Simulation summary

We ran GW (G0W0@PBE) on B3 zinc oxide and found that its calculated energy gap is 1.7 eV. Experiment gives it a band gap of 3.27 eV (zinc blende). We ran EAM (force field) on Fe2CoPd (space group P4/mmm) (-3% biaxial strain in the (001) plane) and found that its lowest optical phonon frequency at Γ (imaginary shown as negative) is 118.0 1/cm. We ran optB86b-vdW on hcp ruthenium (+0.75% biaxial strain in the (0001) plane) and found that its cell volume per atom is 14 Å3/atom. When unstrained Ru (P63/mmc) is measured, the volume is 13.55 Å³/atom (diffraction). When Si2CGe (space group P-4m2) (-2% biaxial strain in the (001) plane) is calculated with GFN1-xTB (tight binding), the cell volume per atom is 16 Å3/atom. When VCo2PtSi2 (space group P21/m) is calculated with SevenNet-l3i5 (machine-learned potential), the G_H is 59.56 GPa, the E_Hill is 162.9 GPa, the Poisson's ratio (Voigt–Reuss–Hill average) is 0.367, the polycrystalline P-wave velocity is 5.484 km/s, the transverse elastic wave velocity in the polycrystal is 2.511 km/s and the elastic-constant Debye temperature T_D is 364.9 K. When YNbO4 (space group P21/c) is calculated with MACE-MPA-0 (machine-learned potential), the bulk elastic modulus is 169 GPa. We ran GGA-PBEsol on a sheet of As4Se3S3 (+4% uniaxial strain along a shortest lattice vector, other dimensions held) and found that its mean nearest-neighbor separation is 2.316 Å, its z_max − z_min of the atomic positions is 2.775 Å, its minimum distance from Se to its nearest neighbors is 2.393 Å and its longest Se–neighbour distance in the first coordination sphere is 2.452 Å. When wurtzite indium arsenide (space group P63mc) is calculated with GGA-PBEsol (remark: without LO-TO splitting), the highest-frequency Γ mode without LO–TO splitting is 211 1/cm. Experimentally, InAs (P63mc) has a highest zone-centre phonon of 217.2 cm⁻¹ (nanostructure, 78 K, Raman scattering).